Relaxed structures from a DFT study of P on O's site in TeO2 (P41212)

They can include metastable forms and reference structures, such as a clean host or a free molecule. Learned potentials proposed many of the starting structures, and made any amorphous part.

A periodic cell (O31PTe16, charge +4, atomic moments summing to 0.7 μB), relaxed in r2SCAN with forces of up to 0.15 eV/Å left:
48
Lattice="-9.6885 0 0 0 -9.6885 0 -4.8443 -4.8443 7.7035" pbc="T T T"
Te -4.722 -4.607 0.015
Te -9.52 -0.984 0.165
O -3.143 -5.864 0.512
O -3.036 -1.13 0.534
O -8.742 -7.305 0.569
O -8.972 -3.417 1.231
O -7.985 -10.428 1.322
O -4.167 -8.346 1.395
O -4.223 -3.478 1.459
Te -2.607 -7.03 1.906
Te -2.568 -2.317 1.91
Te -7.155 -2.284 2.191
Te -7.162 -7.409 2.438
O -11.04 -5.41 2.437
O -10.744 -10.466 2.48
O -5.863 -10.492 2.529
O -6.212 -5.715 2.591
O -8.638 -6.817 3.381
O -3.716 -6.618 3.394
O -3.513 -11.421 3.477
O -8.255 -11.548 3.678
Te -9.891 -4.94 3.835
Te -4.717 -9.909 3.927
Te -9.749 -9.75 3.896
Te -4.958 -5.01 3.939
O -6.635 -8.274 4.211
O -11.31 -3.569 4.341
O -6.502 -3.574 4.295
O -11.349 -8.629 4.406
O -10.081 -10.928 5.349
O -5.55 -10.803 5.33
O -10.424 -6.065 5.256
O -5.573 -6.013 5.397
Te -7.278 -12.148 5.619
Te -11.739 -12.033 5.716
Te -11.93 -7.4 5.755
Te -7.315 -7.303 5.774
O -3.829 -13.313 5.989
O -8.528 -8.873 6.21
O -8.409 -4.096 6.194
O -13.236 -9.084 6.263
O -6.147 -8.126 7.041
O -6.063 -12.804 7.132
O -10.854 -12.802 7.185
P -14.252 -13.118 7.327
O -10.887 -7.839 7.251
Te -4.801 -9.437 7.624
Te -9.524 -14.294 7.66

A periodic cell (O31PTe16, charge +1), relaxed in r2SCAN with forces of up to 0.24 eV/Å left:
48
Lattice="-9.6885 0 0 0 -9.6885 0 -4.8443 -4.8443 7.7035" pbc="T T T"
Te -9.449 -9.446 0.046
O -8.468 -6.29 0.171
O -3.111 -6.012 0.422
O -3.113 -1.323 0.426
O -7.952 -1.127 0.554
O -3.85 -8.578 1.195
P -8.409 -7.298 1.339
O -9.02 -3.698 1.374
O -4.229 -3.636 1.495
Te -5.999 -7.199 1.861
Te -2.508 -7.06 1.899
Te -7.443 -2.308 1.95
Te -2.602 -2.35 1.956
O -10.96 -10.379 2.447
O -6.17 -10.476 2.515
O -1.602 -5.303 2.481
O -9.253 -7.012 2.567
O -3.845 -6.684 3.181
O -6.512 -5.796 3.23
O -8.594 -11.524 3.36
O -3.687 -11.472 3.365
Te -9.931 -5.005 3.765
Te -9.862 -9.859 3.877
Te -5.039 -9.811 3.864
Te -5.021 -4.94 4.093
O -11.483 -8.651 4.427
O -11.264 -3.653 4.385
O -6.457 -3.589 4.433
O -6.539 -8.535 4.539
O -10.334 -6.21 5.133
O -10.283 -10.974 5.339
O -5.522 -10.914 5.326
O -5.357 -6.05 5.571
Te -11.908 -12.234 5.785
Te -7.114 -12.191 5.836
Te -12.021 -7.451 5.781
Te -7.118 -7.291 5.804
O -8.36 -4.251 6.135
O -13.298 -4.155 6.184
O -13.41 -8.925 6.251
O -8.399 -8.827 6.343
O -10.863 -12.933 7.183
O -10.936 -7.939 7.23
O -6.025 -12.736 7.266
O -6.046 -7.743 7.311
Te -4.96 -9.401 7.601
Te -9.405 -4.853 7.578
Te -9.533 -9.52 7.688

A periodic cell (O31PTe16, charge +3), relaxed in r2SCAN with forces of up to 0.24 eV/Å left:
48
Lattice="-9.6885 0 0 0 -9.6885 0 -4.8443 -4.8443 7.7035" pbc="T T T"
Te -4.736 -4.541 0.021
O -8.704 -7.38 0.512
O -3.162 -5.873 0.476
O -3.074 -1.092 0.528
O -8.977 -3.531 1.304
O -4.19 -8.348 1.37
O -4.188 -3.467 1.449
O -8.107 -10.405 1.528
Te -2.629 -7.031 1.873
Te -2.464 -2.213 1.902
Te -7.182 -2.254 2.225
Te -7.185 -7.432 2.44
O -11.078 -5.418 2.453
O -5.88 -10.46 2.558
O -10.844 -10.431 2.563
O -6.267 -5.718 2.605
O -8.692 -6.861 3.348
O -3.763 -6.63 3.332
O -3.531 -11.432 3.447
O -8.251 -11.64 3.759
Te -9.899 -4.936 3.826
Te -4.693 -9.92 3.935
Te -9.753 -9.745 3.918
Te -4.957 -4.998 3.901
O -6.642 -8.257 4.219
O -6.48 -3.613 4.317
O -11.259 -3.49 4.285
O -11.284 -8.651 4.479
O -5.538 -10.803 5.329
O -10.453 -5.993 5.283
O -10.013 -10.933 5.4
O -5.512 -6.014 5.385
Te -7.264 -12.189 5.642
Te -11.707 -11.994 5.695
O -3.837 -13.205 5.845
Te -11.983 -7.367 5.779
Te -7.288 -7.284 5.789
O -8.553 -8.804 6.2
O -8.425 -4.109 6.186
O -13.229 -9.077 6.321
O -6.138 -8.16 7.022
O -6.021 -12.884 7.112
P -14.194 -13.18 7.233
O -10.888 -12.842 7.155
O -10.92 -7.762 7.284
Te -9.54 -14.321 7.652
Te -4.812 -9.479 7.653
Te -14.177 -5.893 7.7

A periodic cell (O63PTe32, charge +3), relaxed in r2SCAN with forces of up to 0.14 eV/Å left:
96
Lattice="0 9.6885 -7.7035 9.6885 0 -7.7035 -9.6885 0 -7.7035" pbc="T T T"
O -1.352 8.864 -20.472
O 1.265 7.644 -19.34
Te -0.206 9.488 -19.146
O -1.756 6.1 -18.781
O 4.288 8.449 -17.749
O -0.718 8.461 -17.656
Te -2.361 7.166 -17.374
Te 2.623 7.097 -17.313
O -3.604 5.545 -16.89
O 1.257 5.507 -16.877
P 0.342 1.377 -15.912
O 3.713 6.505 -15.868
O -1.226 6.573 -15.9
Te 0.013 5.104 -15.517
Te -4.705 5.019 -15.429
O -3.042 3.706 -14.989
O 0.956 2.298 -14.892
O 6.512 8.447 -14.86
O -3.086 8.551 -14.884
O 1.784 8.553 -14.922
O 0.8 5.995 -14.092
O -4.115 6.133 -14.029
O 5.48 5.982 -13.947
O -8.21 8.978 -13.873
Te -2.503 2.565 -13.588
Te -2.481 7.403 -13.545
Te 2.343 7.466 -13.501
Te 7.078 7.337 -13.435
Te -7.36 7.409 -13.157
O -1.242 4.193 -13.038
O -1.274 9 -12.988
O 3.556 9.068 -12.975
Te 2.555 2.196 -12.905
O -6.014 4.184 -12.934
O 3.519 3.882 -12.833
O -5.995 8.92 -12.77
O 1.048 2.849 -12.07
O -3.589 3.089 -12.147
O 1.127 7.913 -12.122
O 6.053 3.048 -12.04
O -3.582 7.845 -12.013
O 5.89 7.833 -12.044
Te -4.765 4.721 -11.637
Te -0.151 4.684 -11.593
Te -0.112 9.527 -11.593
Te 4.734 9.551 -11.572
Te 4.726 4.699 -11.509
Te -4.698 9.384 -11.498
O -6.483 1.329 -11.167
O 3.115 1.425 -11.154
O 3.183 5.947 -11.113
O -1.695 5.974 -11.111
O -1.66 1.152 -11.028
O -6.408 5.973 -10.976
O -5.153 3.563 -10.183
O -0.676 3.587 -10.159
O 8.884 3.639 -10.191
O -0.657 8.46 -10.129
O 4.103 8.524 -10.139
O 4.229 3.629 -10.049
Te 7.294 2.318 -9.809
Te -6.859 2.552 -9.795
Te 2.554 7.074 -9.676
O -8.706 1.407 -9.596
Te -2.237 2.298 -9.628
Te -2.289 7.007 -9.634
Te 2.539 2.415 -9.518
O 1.313 0.754 -9.177
O -3.59 5.504 -9.159
O 1.306 5.473 -9.162
O 6.182 0.646 -9.135
O -3.529 0.668 -9.112
O 8.497 1.738 -8.35
O -6.018 1.705 -8.332
O 3.715 1.753 -8.26
O -1.186 6.341 -8.293
O -1.095 1.786 -8.221
O 3.682 6.626 -8.233
Te 0.282 8.666 -7.759
Te 5.046 0.113 -7.715
Te -4.718 0.181 -7.746
Te 0.205 0.21 -7.72
Te -4.7 4.937 -7.724
Te 0.249 4.922 -7.684
O -3.084 3.646 -7.237
O 1.912 3.745 -7.185
O 0.723 6.203 -6.368
O -4.23 1.284 -6.281
O 0.756 1.346 -6.329
O 5.587 1.284 -6.342
Te -2.554 2.533 -5.813
Te 2.378 2.579 -5.752
O -1.267 4.16 -5.312
O 1.219 3.175 -4.381
Te -0.151 4.704 -3.903
O -1.776 1.16 -3.426

A periodic cell (O31PTe16, atomic moments summing to 0.6 μB), relaxed in r2SCAN with forces of up to 0.23 eV/Å left:
48
Lattice="-9.6885 0 0 0 -9.6885 0 -4.8443 -4.8443 7.7035" pbc="T T T"
O -8.438 -6.203 0.101
Te -9.522 -9.466 0.174
O -3.126 -6.031 0.423
O -3.181 -1.385 0.454
O -7.97 -1.154 0.549
O -3.803 -8.623 1.246
P -8.349 -7.247 1.261
O -8.999 -3.692 1.366
O -4.316 -3.708 1.481
Te -5.995 -7.079 1.827
Te -2.481 -7.064 1.901
Te -7.435 -2.314 1.939
Te -2.68 -2.422 1.982
O -1.558 -5.288 2.439
O -11.099 -10.521 2.51
O -6.21 -10.429 2.521
O -9.183 -6.933 2.501
O -3.765 -6.655 3.225
O -6.448 -5.68 3.205
O -8.604 -11.541 3.338
O -3.816 -11.561 3.363
Te -9.898 -5.005 3.739
Te -9.898 -9.891 3.818
Te -5.05 -9.815 3.873
Te -4.94 -4.925 4.133
O -11.509 -8.64 4.393
O -11.253 -3.685 4.393
O -6.544 -8.529 4.508
O -6.397 -3.595 4.525
O -10.302 -6.236 5.084
O -10.278 -10.955 5.311
O -5.545 -10.88 5.356
O -5.288 -6.152 5.504
Te -12.03 -7.435 5.746
Te -11.948 -12.294 5.806
Te -7.081 -7.273 5.79
Te -7.114 -12.196 5.884
O -13.448 -8.879 6.215
O -8.328 -4.27 6.192
O -8.381 -8.797 6.341
O -13.286 -4.125 6.252
O -10.805 -12.887 7.189
O -10.958 -7.956 7.198
O -6.037 -12.674 7.344
O -6.051 -7.729 7.319
Te -9.557 -9.55 7.626
Te -4.951 -9.396 7.596
Te -9.41 -4.849 7.62

A periodic cell (O31PTe16, charge +2, atomic moments summing to 0.7 μB), relaxed in r2SCAN with forces of up to 0.23 eV/Å left:
48
Lattice="-9.6885 0 0 0 -9.6885 0 -4.8443 -4.8443 7.7035" pbc="T T T"
Te -4.712 -4.551 0.052
O -3.094 -5.81 0.512
O -3.118 -0.945 0.582
O -9.053 -7.744 0.901
O -4.237 -8.217 1.337
O -8.943 -3.584 1.298
O -8.077 -10.503 1.427
O -4.174 -3.403 1.425
Te -2.599 -7.03 1.872
Te -2.505 -2.122 1.911
Te -7.297 -6.956 1.962
Te -7.141 -2.293 2.193
O -5.853 -10.515 2.518
O -10.775 -10.384 2.515
O -10.955 -5.481 2.453
O -6.005 -5.47 2.51
O -8.451 -6.655 3.431
O -3.662 -6.578 3.358
O -3.501 -11.332 3.463
O -8.204 -11.628 3.733
Te -9.705 -9.727 3.891
Te -4.868 -4.963 3.945
Te -9.855 -4.926 3.865
Te -4.849 -9.807 3.965
O -6.601 -8.552 4.282
O -11.363 -3.571 4.341
O -6.481 -3.651 4.363
O -11.255 -8.649 4.46
O -10.026 -10.967 5.319
O -5.524 -10.871 5.341
O -5.488 -6.105 5.321
O -10.39 -6.047 5.284
Te -7.271 -12.183 5.623
Te -7.211 -7.449 5.647
Te -11.751 -11.954 5.651
Te -11.957 -7.376 5.757
O -3.862 -13.12 6.074
O -8.594 -8.856 6.191
O -8.524 -4.065 6.162
O -13.273 -9.06 6.272
O -6.143 -12.984 7.143
O -6.175 -8.272 7.087
O -10.958 -12.75 7.165
O -10.951 -7.796 7.294
P -4.654 -13.33 7.356
Te -14.489 -9.519 7.646
Te -9.567 -14.266 7.678
Te -14.215 -6.042 7.666

A periodic cell (O31PTe16, charge +1), relaxed in r2SCAN with forces of up to 0.22 eV/Å left:
48
Lattice="-9.6885 0 0 0 -9.6885 0 -4.8443 -4.8443 7.7035" pbc="T T T"
Te -9.449 -4.773 0.085
Te -4.717 -4.574 0.084
O -3.118 -5.833 0.503
O -3.141 -0.973 0.553
O -9.174 -7.832 0.976
O -4.193 -8.233 1.349
O -8.942 -3.463 1.338
O -8.066 -10.51 1.38
O -4.143 -3.425 1.442
Te -7.457 -6.758 1.791
Te -2.582 -7.026 1.869
Te -2.496 -2.111 1.902
Te -7.129 -2.278 2.176
O -10.935 -5.445 2.412
O -5.837 -10.486 2.491
O -10.76 -10.341 2.486
O -6.008 -5.373 2.46
O -3.647 -6.547 3.337
O -3.488 -11.292 3.435
O -8.551 -6.579 3.397
O -8.167 -11.581 3.723
Te -9.697 -9.694 3.873
Te -9.807 -4.965 3.852
Te -4.896 -4.962 3.922
Te -4.896 -9.791 3.979
O -6.643 -8.655 4.324
O -11.25 -8.625 4.447
O -6.536 -3.694 4.377
O -11.401 -3.576 4.352
O -5.494 -10.961 5.304
O -10.039 -10.948 5.278
O -5.48 -6.158 5.269
O -10.416 -6.039 5.284
Te -7.268 -12.174 5.616
Te -11.762 -11.949 5.629
Te -7.141 -7.533 5.731
Te -11.957 -7.383 5.775
O -13.535 -13.121 6.157
O -8.592 -8.878 6.237
O -8.551 -4.05 6.165
O -13.175 -9.107 6.345
O -6.179 -13.031 7.124
O -6.085 -8.34 7.091
O -10.935 -12.691 7.166
O -10.935 -7.758 7.313
P -4.697 -13.376 7.389
Te -9.588 -14.236 7.679
Te -14.249 -6.092 7.668

A periodic cell (O31PTe16, atomic moments summing to 0.7 μB), relaxed in r2SCAN with forces of up to 0.25 eV/Å left:
48
Lattice="-9.6885 0 0 0 -9.6885 0 -4.8443 -4.8443 7.7035" pbc="T T T"
Te -8.929 -5.063 0.084
Te -4.745 -4.567 0.066
Te -9.478 -1.463 0.076
O -3.151 -5.793 0.522
O -3.127 -0.935 0.515
O -9.089 -7.947 0.975
O -4.205 -8.205 1.324
O -8.642 -3.587 1.291
O -8.022 -0.908 1.339
O -4.173 -3.38 1.394
Te -2.582 -6.991 1.869
Te -7.41 -6.899 1.929
Te -2.503 -2.093 1.865
Te -7.038 -2.286 2.195
O -5.849 -10.37 2.462
O -10.796 -10.269 2.474
O -10.988 -5.47 2.5
O -6.059 -5.409 2.502
O -3.701 -6.584 3.323
O -3.495 -11.259 3.39
O -8.577 -6.65 3.425
O -8.109 -11.593 3.744
Te -9.785 -9.62 3.898
Te -4.907 -4.973 3.944
Te -9.83 -4.941 3.891
Te -4.916 -9.693 3.965
O -6.657 -8.629 4.34
O -11.279 -8.478 4.384
O -6.509 -3.716 4.425
O -11.4 -3.601 4.369
O -5.447 -10.978 5.229
O -10.182 -10.906 5.254
O -5.496 -6.149 5.281
O -10.338 -5.982 5.354
Te -7.206 -12.12 5.607
Te -11.857 -11.981 5.64
Te -7.236 -7.458 5.727
Te -12.053 -7.309 5.796
O -13.264 -8.901 6.133
O -13.478 -13.355 6.19
O -8.681 -8.889 6.19
O -8.556 -3.964 6.163
O -6.123 -13.029 7.134
O -6.243 -8.138 7.102
O -10.962 -12.646 7.172
O -11.014 -7.773 7.307
P -4.688 -13.526 7.422
Te -9.584 -14.211 7.654

A periodic cell (O63PTe32, charge +1), relaxed in r2SCAN:
96
Lattice="0 9.6885 -7.7035 9.6885 0 -7.7035 -9.6885 0 -7.7035" pbc="T T T"
O -1.258 8.96 -20.494
O 1.231 7.701 -19.393
Te -0.107 9.506 -19.136
Te 4.752 9.536 -19.138
O -1.742 6.059 -18.776
O 4.287 8.345 -17.752
O -0.666 8.442 -17.68
Te -2.284 7.131 -17.336
Te 2.621 7.111 -17.28
O 1.296 5.507 -16.789
O -3.644 5.574 -16.847
O -1.187 6.491 -15.904
O -6.051 6.636 -15.862
P 0.102 1.172 -15.805
O 3.666 6.565 -15.79
Te -4.714 5.017 -15.394
Te 4.967 4.983 -15.357
Te 0.142 5.057 -15.369
O -3.047 3.75 -14.964
O -3.14 8.568 -14.872
O 1.786 8.637 -14.866
O 6.544 8.626 -14.851
O 0.47 1.813 -14.488
O -8.182 8.859 -14.067
O -4.176 6.126 -13.975
O 5.582 6.118 -14.01
O 0.693 6.208 -13.999
Te 2.245 2.909 -13.669
Te -2.506 2.587 -13.581
Te -2.551 7.434 -13.477
Te 2.332 7.511 -13.466
Te 7.148 7.476 -13.488
Te -7.363 7.393 -13.189
O -1.141 4.173 -13.089
O 3.714 4.26 -13.046
O -1.221 9.009 -13.008
O 3.607 9.083 -12.959
O -6.014 4.139 -12.925
O -6.03 8.842 -12.805
O -3.524 3.156 -12.112
O 5.982 7.938 -12.06
O 6.109 3.082 -12.049
O 1.22 3.177 -12.041
O -3.601 7.944 -12.007
O 1.191 8.018 -12.043
Te -4.816 4.725 -11.605
Te -0.105 4.695 -11.596
Te -0.151 9.547 -11.561
Te 4.751 4.739 -11.537
Te 4.747 9.56 -11.523
O -1.878 5.918 -11.169
O -6.585 1.216 -11.054
O -1.66 1.128 -10.996
O 3.173 5.911 -11.043
O 3.127 1.019 -10.936
O -6.474 5.918 -10.918
O -5.188 3.486 -10.211
O 4.235 3.502 -10.202
O -0.654 3.562 -10.186
O 8.86 3.589 -10.196
O -0.753 8.425 -10.17
O 4.165 8.456 -10.13
Te 7.219 2.344 -9.868
Te -6.911 2.55 -9.774
Te 2.588 2.281 -9.66
Te -2.416 6.959 -9.705
Te -2.24 2.311 -9.649
Te 2.55 7.056 -9.64
O -8.76 1.466 -9.338
O 5.983 0.729 -9.199
O -3.727 5.495 -9.202
O -3.601 0.711 -9.112
O 1.217 0.725 -9.127
O 1.302 5.458 -9.145
O 8.309 1.612 -8.371
O -1.282 6.214 -8.409
O -6.092 1.767 -8.268
O -1.166 1.784 -8.192
O 3.633 1.793 -8.17
Te 0.171 8.455 -7.821
Te -4.721 0.194 -7.7
Te 0.144 0.193 -7.677
Te 4.961 0.2 -7.691
Te 0.205 4.871 -7.701
O -3.097 3.698 -7.219
O 1.863 3.754 -7.14
O 0.648 6.165 -6.399
O -4.188 1.326 -6.291
O 0.679 1.361 -6.291
O 5.53 1.379 -6.331
Te -2.544 2.536 -5.84
Te 2.326 2.556 -5.758
O -1.22 4.168 -5.324
O 1.213 3.143 -4.34
Te -0.16 4.693 -3.873
O -1.85 1.153 -3.45

A periodic cell (O63PTe32, atomic moments summing to 0.7 μB), relaxed in r2SCAN:
96
Lattice="0 9.6885 -7.7035 9.6885 0 -7.7035 -9.6885 0 -7.7035" pbc="T T T"
O -1.277 8.927 -20.497
O 1.211 7.669 -19.416
Te -0.118 9.488 -19.155
O -1.706 6.027 -18.703
O 4.442 8.247 -17.732
O -0.665 8.461 -17.679
Te 2.588 7.092 -17.317
Te -2.312 7.173 -17.286
O 1.058 5.789 -16.974
P 0.167 1.119 -15.776
O 3.53 6.362 -15.833
O -1.392 6.676 -15.781
Te 0.507 4.79 -15.405
Te -4.71 4.979 -15.404
O -3.071 3.704 -14.945
O 1.792 8.538 -14.897
O 6.607 8.573 -14.908
O -3.179 8.621 -14.836
O 0.567 1.744 -14.462
O 5.547 6.123 -14.064
O -8.114 8.809 -14.081
O -4.145 6.127 -14.019
O 0.846 6.07 -14.019
Te -2.494 2.554 -13.572
Te -2.502 7.376 -13.586
Te 2.382 2.765 -13.524
Te 2.354 7.404 -13.506
Te 7.129 7.431 -13.51
Te -7.324 7.338 -13.169
O -1.053 4.042 -13.06
O -5.962 4.123 -12.962
O 3.815 4.145 -12.98
O -1.179 8.995 -13.044
O 3.547 9.109 -12.946
O -5.995 8.774 -12.754
O -3.502 3.152 -12.105
O -3.526 7.876 -12.051
O 1.181 7.888 -12.094
O 5.923 7.913 -12.142
O 6.199 3.032 -11.983
O 1.313 3.078 -11.938
Te -0.055 4.621 -11.576
Te -4.805 4.719 -11.615
Te -0.095 9.465 -11.591
Te 4.824 4.702 -11.469
Te 9.513 4.752 -11.537
Te 4.72 9.539 -11.542
Te -4.814 9.421 -11.42
O -1.822 5.82 -11.167
O -1.665 1.116 -11.011
O -6.571 1.216 -11.02
O 3.225 5.849 -11.03
O -6.505 5.909 -10.982
O 3.223 0.937 -10.867
O -5.207 3.5 -10.216
O -0.597 3.501 -10.151
O 8.942 3.538 -10.203
O -0.706 8.337 -10.203
O 4.306 3.462 -10.148
O 4.148 8.425 -10.142
Te 7.301 2.317 -9.858
Te -6.938 2.562 -9.765
Te -2.361 6.911 -9.739
Te 2.566 7.022 -9.656
Te 2.64 2.205 -9.634
Te -2.211 2.29 -9.637
O -8.693 1.394 -9.318
O 6.038 0.717 -9.172
O 1.327 5.401 -9.153
O -3.716 5.473 -9.201
O 5.995 5.545 -9.179
O -3.604 0.731 -9.094
O 1.255 0.679 -9.119
O -1.252 6.174 -8.416
O 8.387 1.597 -8.341
O -1.139 1.736 -8.193
O -6.088 1.842 -8.241
O 3.625 6.62 -8.153
O 3.679 1.738 -8.121
Te 0.214 8.397 -7.804
Te 0.172 0.129 -7.68
Te -4.716 0.229 -7.671
Te 4.995 0.155 -7.694
Te 0.24 4.819 -7.7
Te -4.692 4.913 -7.669
O -3.031 3.708 -7.186
O 1.89 3.703 -7.152
O 0.683 6.129 -6.417
O 0.731 1.294 -6.295
O 5.566 1.292 -6.297
O -4.176 1.379 -6.283
Te -2.478 2.538 -5.808
Te 2.349 2.521 -5.745
O -1.224 4.177 -5.292
O 1.248 3.134 -4.354
O -1.767 1.094 -3.411

A periodic cell (O63PTe32, charge +2, atomic moments summing to 0.7 μB), relaxed in r2SCAN:
96
Lattice="0 9.6885 -7.7035 9.6885 0 -7.7035 -9.6885 0 -7.7035" pbc="T T T"
O -1.269 8.955 -20.511
O 1.245 7.732 -19.382
Te -0.133 9.531 -19.157
Te 4.788 9.546 -19.13
O -1.755 6.106 -18.776
O 4.27 8.382 -17.742
O -0.696 8.477 -17.695
Te -2.342 7.214 -17.399
Te 2.617 7.13 -17.297
O 1.222 5.514 -16.857
O -3.634 5.617 -16.848
P 0.164 1.24 -15.863
O -1.225 6.623 -15.91
O -6.059 6.663 -15.881
O 3.652 6.541 -15.821
Te -0.023 5.148 -15.504
Te 4.983 4.992 -15.379
Te -4.723 5.053 -15.401
O -3.058 3.77 -14.962
O -3.144 8.607 -14.869
O 1.756 8.591 -14.889
O 6.546 8.591 -14.868
O 0.614 1.995 -14.628
O 0.779 6.029 -14.073
O 5.54 6.116 -13.992
O -4.187 6.166 -13.985
O -8.177 8.929 -14.026
Te -2.517 2.6 -13.582
Te 2.417 2.715 -13.485
Te -2.562 7.462 -13.483
Te 2.332 7.493 -13.485
Te 7.131 7.454 -13.485
Te -7.35 7.437 -13.179
O -1.18 4.182 -13.069
O 3.748 4.122 -12.957
O -1.25 9.03 -13.009
O 3.567 9.076 -12.958
O -6.022 4.168 -12.927
O -6.017 8.892 -12.797
O -3.553 3.15 -12.116
O 1.243 3.108 -12.072
O 5.973 7.937 -12.056
O 1.133 7.951 -12.095
O 6.137 3.076 -12.014
O -3.606 7.938 -11.992
Te -4.813 4.742 -11.611
Te -0.144 4.729 -11.601
Te -0.141 9.545 -11.58
Te 4.788 4.75 -11.476
Te 4.725 9.579 -11.541
O -1.808 5.948 -11.153
O -6.564 1.266 -11.09
O 3.205 5.922 -11.055
O -1.678 1.149 -11.02
O 3.176 1.105 -10.964
O -6.47 5.951 -10.943
O -5.19 3.53 -10.193
O -0.649 3.572 -10.204
O 8.855 3.639 -10.207
O -0.724 8.441 -10.161
O 4.276 3.547 -10.122
O 4.15 8.491 -10.134
Te 7.236 2.352 -9.87
Te -6.912 2.572 -9.787
Te -2.243 2.325 -9.656
Te -2.379 7.003 -9.69
Te 2.544 7.076 -9.66
Te 2.595 2.294 -9.626
O -8.762 1.46 -9.454
O 6.015 0.725 -9.19
O -3.691 5.523 -9.196
O 1.294 5.487 -9.166
O -3.597 0.735 -9.115
O 1.247 0.728 -9.144
O 8.357 1.659 -8.373
O -1.265 6.277 -8.378
O -6.115 1.767 -8.279
O -1.146 1.801 -8.217
O 3.643 1.785 -8.153
Te 0.212 8.525 -7.807
Te -4.722 0.209 -7.707
Te 0.148 0.214 -7.696
Te 4.977 0.189 -7.695
Te 0.219 4.908 -7.703
O -3.086 3.716 -7.214
O 1.87 3.772 -7.158
O 0.67 6.201 -6.404
O -4.228 1.365 -6.294
O 0.701 1.366 -6.308
O 5.543 1.358 -6.327
Te -2.539 2.553 -5.835
Te 2.335 2.584 -5.767
O -1.23 4.18 -5.335
O 1.202 3.17 -4.355
Te -0.146 4.71 -3.903
O -1.809 1.163 -3.442

A periodic cell (O31PTe16, charge +2, net moment 1 μB), relaxed in HSE06 with forces of up to 0.22 eV/Å left:
48
Lattice="-9.6885 0 0 0 -9.6885 0 -4.8443 -4.8443 7.7035" pbc="T T T"
Te -4.703 -4.537 0.055
O -3.116 -5.804 0.519
O -3.128 -0.943 0.584
O -9.048 -7.767 0.905
O -4.223 -8.212 1.327
O -8.929 -3.593 1.296
O -8.105 -10.508 1.425
O -4.164 -3.398 1.418
Te -2.613 -7.012 1.87
Te -2.514 -2.105 1.909
Te -7.306 -6.921 1.961
Te -7.168 -2.27 2.197
O -5.865 -10.516 2.513
O -10.781 -10.398 2.532
O -10.958 -5.483 2.454
O -6.01 -5.476 2.517
O -3.507 -11.316 3.446
O -8.446 -6.621 3.419
O -3.663 -6.568 3.354
O -8.192 -11.639 3.743
Te -9.71 -9.741 3.892
Te -9.875 -4.93 3.864
Te -4.865 -9.823 3.951
Te -4.88 -4.979 3.951
O -6.595 -8.547 4.292
O -11.363 -3.575 4.347
O -6.472 -3.662 4.371
O -11.239 -8.646 4.461
O -10.032 -10.965 5.313
O -5.532 -10.873 5.328
O -5.483 -6.118 5.32
O -10.41 -6.044 5.272
Te -7.251 -12.204 5.631
Te -11.738 -11.967 5.654
Te -7.191 -7.469 5.668
Te -11.94 -7.391 5.75
O -3.864 -13.113 6.077
O -8.593 -8.842 6.204
O -8.527 -4.056 6.167
O -13.266 -9.052 6.273
O -6.139 -13 7.141
O -6.172 -8.286 7.097
O -10.956 -12.755 7.157
O -10.949 -7.8 7.281
P -4.646 -13.343 7.354
Te -14.464 -9.5 7.645
Te -9.556 -14.253 7.676
Te -14.211 -6.042 7.659

A periodic cell (O31PTe16, net moment 1 μB), relaxed in HSE06 with forces of up to 0.20 eV/Å left:
48
Lattice="-9.6885 0 0 0 -9.6885 0 -4.8443 -4.8443 7.7035" pbc="T T T"
Te -8.906 -5.03 0.081
Te -4.735 -4.551 0.072
Te -9.459 -1.427 0.056
O -3.174 -5.789 0.53
O -3.144 -0.935 0.513
O -9.075 -7.949 0.966
O -4.19 -8.203 1.313
O -8.64 -3.592 1.301
O -8.043 -0.908 1.346
O -4.167 -3.371 1.39
Te -2.595 -6.976 1.869
Te -7.412 -6.866 1.943
Te -2.512 -2.077 1.859
Te -7.067 -2.275 2.198
O -5.86 -10.386 2.462
O -10.793 -10.28 2.48
O -10.994 -5.48 2.509
O -6.064 -5.414 2.511
O -3.704 -6.586 3.32
O -3.495 -11.249 3.372
O -8.577 -6.623 3.429
O -8.092 -11.613 3.754
Te -9.795 -9.629 3.897
Te -9.842 -4.952 3.887
Te -4.935 -9.717 3.958
Te -4.916 -4.995 3.952
O -6.643 -8.642 4.353
O -11.272 -8.482 4.393
O -6.495 -3.727 4.427
O -11.396 -3.589 4.368
O -5.452 -10.99 5.222
O -10.184 -10.901 5.245
O -5.489 -6.163 5.285
O -10.357 -5.972 5.347
Te -7.187 -12.144 5.61
Te -11.837 -11.985 5.638
Te -7.22 -7.489 5.739
Te -12.045 -7.329 5.795
O -13.269 -8.888 6.139
O -13.48 -13.334 6.175
O -8.693 -8.879 6.198
O -8.554 -3.957 6.166
O -6.116 -13.042 7.125
O -6.254 -8.15 7.12
O -10.959 -12.65 7.16
O -11.024 -7.781 7.301
P -4.672 -13.52 7.407
Te -9.574 -14.197 7.65

A periodic cell (O31PTe16, charge +2, net moment 1 μB), relaxed in DD-RSH-CAM with forces of up to 0.23 eV/Å left:
48
Lattice="-9.6885 0 0 0 -9.6885 0 -4.8443 -4.8443 7.7035" pbc="T T T"
Te -4.69 -4.515 0.048
O -3.138 -5.758 0.556
O -3.136 -0.892 0.632
O -9.042 -7.783 0.909
O -4.205 -8.172 1.291
O -8.932 -3.575 1.278
O -4.165 -3.358 1.373
O -8.152 -10.528 1.459
Te -2.638 -6.978 1.866
Te -2.548 -2.091 1.906
Te -7.339 -6.878 1.95
Te -7.192 -2.261 2.203
O -5.912 -10.514 2.528
O -10.994 -5.476 2.477
O -10.812 -10.447 2.591
O -6.037 -5.484 2.554
O -3.691 -6.548 3.324
O -3.555 -11.312 3.409
O -8.486 -6.593 3.366
O -8.175 -11.65 3.747
Te -4.893 -9.852 3.942
Te -9.728 -9.766 3.898
Te -9.906 -4.937 3.86
Te -4.909 -5.01 3.964
O -6.6 -8.579 4.306
O -6.464 -3.691 4.41
O -11.349 -3.581 4.372
O -11.206 -8.661 4.492
O -10.425 -6.063 5.236
O -10.036 -10.982 5.293
O -5.531 -10.903 5.298
O -5.5 -6.15 5.307
Te -7.223 -12.223 5.634
Te -11.715 -11.983 5.659
Te -7.166 -7.519 5.671
Te -11.911 -7.412 5.737
O -13.518 -13.082 6.108
O -8.561 -8.861 6.225
O -8.489 -4.048 6.198
O -13.239 -9.039 6.29
O -6.097 -12.975 7.118
O -10.913 -12.759 7.127
O -6.133 -8.308 7.061
O -10.915 -7.811 7.234
P -14.312 -13.32 7.357
Te -14.429 -9.481 7.635
Te -9.526 -14.225 7.678
Te -14.205 -6.028 7.658
